Calculated properties

Task: estimate the PBEsol result for HfZr3O8 (C222).
Answer: calculated band gap E_g 3.97 eV

Q: What does r2SCAN give for CaTeO4 (Cmcm)?
A: The V/N is 15.3 A^3/atom.
Measurements on CaTeO4 (Pna21) find a volume of 16.87 Å³/atom (293 K, diffraction).

Q: What does PET-OMat-S (machine-learned potential) give for Hf₅Ge₃ (No. 193) (-1.5% biaxial strain parallel to (101̄0))?
A: The E_strain is 6.308 meV per atom and the average in-plane stress (tensile positive) is -3.517 GPa.

Q: What does GFN1-xTB (tight binding) give for HfTi3O8 (C2/m) (+2.4% biaxial strain in the (001) plane)?
A: The E_strain is 8.302 meV per atom and the average in-plane stress (tensile positive) is 5.700 GPa.

Q: What does r2SCAN give for Bi₂RuFeO₆ (No. 146) (sheared by +6.75% between the [11̄00] and [0001] axes)?
A: The magnetic moment is 0.49 μB per atom.

Task: estimate the PBEsol result for CaPbSn2O6 (P4/mmm) (remark: doubtful).
Answer: hole eff. mass (directional harmonic avg.) 1.696 mₑ

Task: estimate the SevenNet-0 (machine-learned potential) result for ordered V₃Sn₀.₅Ge₀.₅ (No. 200) (-1.5% biaxial strain parallel to (001)).
Answer: E_strain 4.049 meV per atom and average in-plane stress (tensile positive) -3.217 GPa

Task: estimate the PBEsol result for LiLaV₂O₇ (No. 119) (ε_[110] = +1%, uniaxial).
Answer: V/N 11.7 A^3/atom

Q: What does AM05 give for FeNi₃B₂ (No. 42) (remark: not the ground state)?
A: The electronic density of states near the Fermi level (within about 0.2 eV) is 0.795 states/eV per atom, the spin polarization near the Fermi level is -26.68 % and the maximum site-projected spin moment is 1.658 Bohr magnetons.

Q: What does PBEsol give for PtPdSe₄ (No. 14) (ε_[010] = +3%, uniaxial)?
A: The calculated band gap E_g is 0.19 eV.

Task: estimate the PBE result for MgFeGe (No. 189).
Answer: electronic density of states near the Fermi level (within about 0.2 eV) 0.714 states/eV per atom, spin polarization near the Fermi level -44.87 % and maximum site-projected spin moment 2.092 Bohr magnetons

Q: What does PW91 give for NaSr₂OsS₆ (No. 225)?
A: The calculated band gap E_g is 0.00 eV.